Simulation summary

## Pt<sub>6</sub>GaSn (Fm-3m, No. 225), at a pressure of 6 GPa
DFT-HSE06 results
density of electronic states g(E) within roughly 0.2 eV on either side of the Fermi level: 0.350 states/eV per atom

## Mn<sub>3</sub>Ga<sub>2</sub>Si (Cmmm, No. 65), constrained to the Mn<sub>3</sub>Al<sub>2</sub>Si lattice
DFT (LDA) results
density of electronic states g(E) within roughly 0.2 eV on either side of the Fermi level: 0.635 states/eV per atom
spin polarization near the Fermi level: -37.30 %
highest spin moment of any atom: 2.168 μ_B

## CaCu<sub>2</sub>Ga (R-3m, No. 166), constrained to the CaCu<sub>2</sub>Al lattice
DFT-HSE06 results
density of electronic states g(E) within roughly 0.2 eV on either side of the Fermi level: 0.338 states/eV per atom
average Fermi velocity: 8.780 10⁵ m/s
VRH shear modulus G: 30.32 GPa
polycrystalline Young's modulus (Hill): 76.33 GPa
elastic stiffness c11: 143.2 GPa
elastic stiffness c12: 45.57 GPa

## CoSn<sub>2</sub> (I4/mcm, No. 140), (100) biaxial strain, ε<sub>∥</sub> = +1.6%, ε<sub>⊥</sub> = 0
vdW-DF2 results
density of electronic states g(E) within roughly 0.2 eV on either side of the Fermi level: 0.767 states/eV per atom
ΔE vs. the undeformed cell: 5.099 meV atom⁻¹
mean in-plane stress σ<sub>∥</sub> (positive = tensile): 2.251 GPa

## Y4AuZn (P4/mmm)
WC results
density of electronic states g(E) within roughly 0.2 eV on either side of the Fermi level: 1.446 states/eV per atom

## Mn<sub>2</sub>Rh<sub>3</sub>Ge (P-3m1, No. 164), at a pressure of 6 GPa
r2SCAN+rVV10 results
density of electronic states g(E) within roughly 0.2 eV on either side of the Fermi level: 0.243 states/eV per atom
spin polarization near the Fermi level: 61.60 %
highest spin moment of any atom: 3.847 μ_B

## Ti<sub>3</sub>Co<sub>2</sub>Al<sub>3</sub> (P-62m, No. 189)
DFT-HSE06 results
density of electronic states g(E) within roughly 0.2 eV on either side of the Fermi level: 0.156 states/eV per atom
VRH shear modulus G: 94.42 GPa
polycrystalline Young's modulus (Hill): 235.1 GPa
elastic stiffness c11: 278.7 GPa
elastic stiffness c12: 114.6 GPa
elastic stiffness c13: 77.14 GPa

## VPd<sub>2</sub> (Immm, No. 71), under biaxial strain of +1% in the (010) plane
DFT-PBEsol results
density of electronic states g(E) within roughly 0.2 eV on either side of the Fermi level: 0.837 states/eV per atom
average Fermi velocity: 3.913 10⁵ m/s
ΔE vs. the undeformed cell: 1.761 meV atom⁻¹
mean in-plane stress σ<sub>∥</sub> (positive = tensile): 1.874 GPa

## Ti<sub>2</sub>CuAl<sub>2</sub> (I4mm, No. 107), (001) biaxial strain, ε<sub>∥</sub> = +2%, ε<sub>⊥</sub> = 0
vdW-DF3-opt1 results
density of electronic states g(E) within roughly 0.2 eV on either side of the Fermi level: 0.691 states/eV per atom

## Cu3Ge (Pm-3m)
DFT-HSE06 results
density of electronic states g(E) within roughly 0.2 eV on either side of the Fermi level: 0.234 states/eV per atom
average Fermi velocity: 13.04 10⁵ m/s

## Hf<sub>3</sub>S<sub>2</sub>SeTe<sub>3</sub> (R3, No. 146)
BEEF-vdW results
density of electronic states g(E) within roughly 0.2 eV on either side of the Fermi level: 0.166 states/eV per atom

## La2Pd5PtSi (Cm)
vdW-DF-cx results
density of electronic states g(E) within roughly 0.2 eV on either side of the Fermi level: 0.390 states/eV per atom

## PdSi (C2/m, No. 12), constrained to the NiSi lattice
optB88-vdW results
density of electronic states g(E) within roughly 0.2 eV on either side of the Fermi level: 0.243 states/eV per atom

## Ta<sub>2</sub>Nb<sub>2</sub>VC<sub>5</sub> (R3m, No. 160), under biaxial strain of -0.75% in the (0001) plane
DFT-PBEsol results
density of electronic states g(E) within roughly 0.2 eV on either side of the Fermi level: 0.383 states/eV per atom
mean in-plane stress σ<sub>∥</sub> (positive = tensile): -4.641 GPa

## Co<sub>4</sub>Cu<sub>5</sub>Ni (P2/m, No. 10), +1.6% uniaxial deformation along [100], cell otherwise fixed
EV93 results
density of electronic states g(E) within roughly 0.2 eV on either side of the Fermi level: 0.939 states/eV per atom
spin polarization near the Fermi level: -64.36 %
highest spin moment of any atom: 1.783 μ_B

## BaAg2PbSi (I4mm)
DFT-r2SCAN results
density of electronic states g(E) within roughly 0.2 eV on either side of the Fermi level: 0.371 states/eV per atom

## CoIrPt2Cu2 (C2/m)
PBEsol+SOC results
density of electronic states g(E) within roughly 0.2 eV on either side of the Fermi level: 1.074 states/eV per atom
highest spin moment of any atom: 1.806 μ_B
largest single-atom μ<sub>orb</sub> (magnitude): 0.047 μ_B

## LaPd<sub>3</sub>B (Pm-3m, No. 221)
LDA (VWN) results
density of electronic states g(E) within roughly 0.2 eV on either side of the Fermi level: 0.852 states/eV per atom

## MnPt<sub>4</sub>Cd<sub>3</sub> (Pmmm, No. 47)
DFT-HSE06 results
density of electronic states g(E) within roughly 0.2 eV on either side of the Fermi level: 0.201 states/eV per atom
spin polarization near the Fermi level: -4.87 %
highest spin moment of any atom: 4.491 μ_B

## ordered In<sub>0.5</sub>Ga<sub>0.5</sub>As<sub>0.5</sub>Sb<sub>0.5</sub> (Pmmn, No. 59)
PBEsol+D3(BJ) results
remark: doubtful
density of electronic states g(E) within roughly 0.2 eV on either side of the Fermi level: 0.337 states/eV per atom

## Ba<sub>2</sub>PtHgN (P4/mmm, No. 123)
BEEF-vdW results
density of electronic states g(E) within roughly 0.2 eV on either side of the Fermi level: 0.730 states/eV per atom

## Ag<sub>4</sub>In<sub>2</sub>SnSb (Pm, No. 6)
HSEsol results
density of electronic states g(E) within roughly 0.2 eV on either side of the Fermi level: 0.330 states/eV per atom

## MgLaIrGe<sub>2</sub> (I-4m2, No. 119), under uniaxial strain of +2.4% in the [001] direction
DFT-HSE06 results
density of electronic states g(E) within roughly 0.2 eV on either side of the Fermi level: 0.313 states/eV per atom
ΔE vs. the undeformed cell: 5.315 meV atom⁻¹
applied uniaxial stress (σ > 0 for tension): 3.527 GPa

## Ti<sub>2</sub>Bi (I4/mmm, No. 139), at a pressure of 4 GPa
DFT-r2SCAN results
density of electronic states g(E) within roughly 0.2 eV on either side of the Fermi level: 1.023 states/eV per atom

## Cd<sub>6</sub>InSb (I4/mmm, No. 139), constrained to the Au<sub>6</sub>InSb lattice
DFT-HSE06 results
remark: doubtful
density of electronic states g(E) within roughly 0.2 eV on either side of the Fermi level: 0.294 states/eV per atom

## YNiCu (Pmma)
DFT-HSE06 results
density of electronic states g(E) within roughly 0.2 eV on either side of the Fermi level: 0.462 states/eV per atom

## MnNiAl<sub>2</sub> (P4/mmm, No. 123)
MS0 results
density of electronic states g(E) within roughly 0.2 eV on either side of the Fermi level: 0.355 states/eV per atom
average Fermi velocity: 5.481 10⁵ m/s
spin polarization near the Fermi level: -24.45 %
highest spin moment of any atom: 2.410 μ_B

## PtPd<sub>3</sub>Ni<sub>2</sub>Si<sub>3</sub> (Amm2, No. 38), under biaxial strain of +0.75% in the (001) plane
DFT-PBEsol results
density of electronic states g(E) within roughly 0.2 eV on either side of the Fermi level: 0.244 states/eV per atom
ΔE vs. the undeformed cell: 0.864 meV atom⁻¹
mean in-plane stress σ<sub>∥</sub> (positive = tensile): 1.666 GPa

## BaSr<sub>3</sub>Pd (I4mm, No. 107)
OFR2 results
density of electronic states g(E) within roughly 0.2 eV on either side of the Fermi level: 0.705 states/eV per atom

## HfCrN (P4/nmm, No. 129), +2% uniaxial deformation along [001], cell otherwise fixed
DFT-r2SCAN results
density of electronic states g(E) within roughly 0.2 eV on either side of the Fermi level: 0.465 states/eV per atom
ΔE vs. the undeformed cell: 5.655 meV atom⁻¹
applied uniaxial stress (σ > 0 for tension): 7.859 GPa

## FePt (Pm-3m, No. 221)
WC results
remark: not the ground state
density of electronic states g(E) within roughly 0.2 eV on either side of the Fermi level: 1.363 states/eV per atom
average Fermi velocity: 3.230 10⁵ m/s
spin polarization near the Fermi level: -80.54 %
highest spin moment of any atom: 2.964 μ_B
measured: FePt (P4/mmm): ordered moment 2.8 μB (for Fe)

## ordered CuS<sub>0.25</sub>Te<sub>0.75</sub> (P4mm, No. 99)
TPSS results
density of electronic states g(E) within roughly 0.2 eV on either side of the Fermi level: 0.572 states/eV per atom